First-principles data

crystal, space group, case, measured, method, remark, result
hexagonal WB4, "P6_3/mmc, #194", -, "WB4 (hexagonal hP10, P63/mmc): bulk modulus = 262.5 GPa (single crystal, 295 K, single-crystal X-ray diffraction under pressure to 54 GPa)", r²SCAN, -, bulk modulus 305 GPa
monoclinic CaSi2O5, -, -, "bulk modulus = 178.2 GPa (titanite structure, A2/a, isothermal, high-pressure phase, K' fixed at 4, high-pressure X-ray diffraction)", vdW-DF-cx, -, bulk modulus 170 GPa
tetragonal PdCs2Se8, "I4_1/acd, #142", -, -, LAK, -, calculated band gap 1.52 eV
tetragonal WCaO4, "I4_1/a, #88", -, -, r²SCAN+rVV10, -, calculated band gap 4.57 eV
C40 CrSi2, -, -, formation enthalpy = -80 kJ/mol (298 K), LDA, -, energy of formation -0.46 eV/atom
CaSnSiO5, C2/c, -, -, vdW-DF2, -, energy of formation -2.69 eV/atom
cubic perovskite KMnF3, Pm-3m, -, -, PBE+D3, in its own antiferromagnetic order, net moment 0.00 μB/atom
monoclinic Re4Si7, "Cm, #8", -, -, HSE06+D3, -, energy of formation -0.65 eV/atom
delafossite CuGaO2, R-3m, -, -, HSEsol, the highest polar mode's, TO phonon at Γ 649 cm⁻¹
hexagonal BiTeCl, "P6_3mc, #186", -, "formation enthalpy = -165.2 kJ/mol, or -0.5709 eV/atom (298 K, from decomposition vapour pressure data)", r²SCAN-L, -, energy of formation -0.70 eV/atom
monoclinic FeK2Ge3Se8, "P2_1, #4", -, -, r²SCAN+D4, -, lattice constant a 7.426 Å; lattice constant b 12.350 Å; lattice constant c 17.608 Å; cell angle β 97.06 degrees
β-AgI, P63mc, -, "a = 4.58, c = 7.49 Å (wurtzite, 93 K)", optB88-vdW, -, lattice constant a 4.643 Å; lattice constant c 7.637 Å
Rb2CuVS4, Fddd, -, "volume = 26.55 Å³/atom (293 K, diffraction)", PBEsol, -, volume 25.8 Å³/atom
HfGeO4, I41/a, -, volume = 10.34 Å³/atom (diffraction), PBEsol, -, volume 10.3 Å³/atom
EuVO4, I41/amd, -, -, revPBE, -, volume 14.8 Å³/atom
RbPb2Br5, I4/mcm, -, -, vdW-DF3-opt2, -, energy of formation -1.18 eV/atom
ZnO, -, -, "shear modulus = 45.5 GPa (single crystal, 298 K), Young's modulus = 123.5 GPa (ceramic, pore-free), Poisson's ratio = 0.345 (isotropic average of measured elastic constants), C11 = 209.7 GPa (single crystal), C12 = 121.1 GPa (zincite, single crystal, 298 K), C13 = 104 GPa (zincite, single crystal, 298 K)", B3LYP, -, isotropic shear modulus 49.9 GPa; isotropic Young's modulus 133 GPa; isotropic Poisson's ratio 0.338; elastic constant C11 208 GPa; elastic constant C12 111 GPa; elastic constant C13 93.3 GPa
tetragonal Ni2YB2C, "I4/mmm, #139", -, "bulk modulus = 180 GPa (body-centred tetragonal borocarbide, single crystal, resonant ultrasound spectroscopy)", HSE06+D3, -, bulk modulus 209 GPa
kesterite ZnCu2GeSe4, -, r2SCAN-optimized structure, "band gap = 1.38 eV (powder, diffuse reflectance)", B3LYP, -, calculated least direct gap 1.26 eV
triclinic Pb2V2O11Se2, "P-1, #2", -, -, optB86b-vdW, -, energy of formation -1.69 eV/atom
rock-salt LiCl, Fm-3m, -, volume = 17.00 Å³/atom (diffraction), PBE, -, volume 17.1 Å³/atom
tetragonal Mn2Sb, "P4/nmm, #129", -, "ordered moment = 3.87 μB (single crystal, for Mn, single-crystal neutron diffraction extrapolated to 0 K)", PBE, -, spin moment of Mn 3.35 μB
orthorhombic ZnGdCsTe3, "Cmcm, #63", -, -, PBEsol, -, energy of formation -1.09 eV/atom
strontianite (SrCO3), -, -, -, r²SCAN0, -, calculated least direct gap 7.70 eV
η-Sn4Au, "Ccce, #68", -, "Sn4Au (phase not stated): formation enthalpy = -9.25 kcal/mol, or -0.0802 eV/atom (298.15 K)", B3LYP, -, energy of formation 0.13 eV/atom
hexagonal close-packed Y, -, -, volume = 33.18 Å³/atom (diffraction), SCAN, -, volume 33.6 Å³/atom
perovskite ScNdO3, -, -, "ScNdO3 (Pnma): optical gap = 5.52 eV (extrapolated as a direct edge, at an unstated temperature, by spectroscopic ellipsometry, on a film)", rVV10, 4f levels left out, calculated band gap 4.27 eV
hexagonal Cs2W3O12Te, "P6_3, #173", -, "a = 7.328, c = 12.408 Å (296 K, diffraction)", HSE06, -, lattice constant a 7.324 Å; lattice constant c 12.792 Å
hexagonal CuH, "P6_3mc, #186", -, -, vdW-DF2, -, elastic constant C33 108 GPa; elastic constant C44 24.1 GPa; elastic constant C66 23.5 GPa
CsBiGeS4, P21/c, -, -, "HSE06, corrected for spin-orbit coupling", -, energy of formation -0.67 eV/atom
KCN, Pmmn, -, -, PBE0, -, volume 23.1 Å³/atom
rhombohedral B4C, -, -, a = 5.599 Å (rhombohedral), BEEF-vdW, -, lattice constant a 5.647 Å; lattice constant c 12.114 Å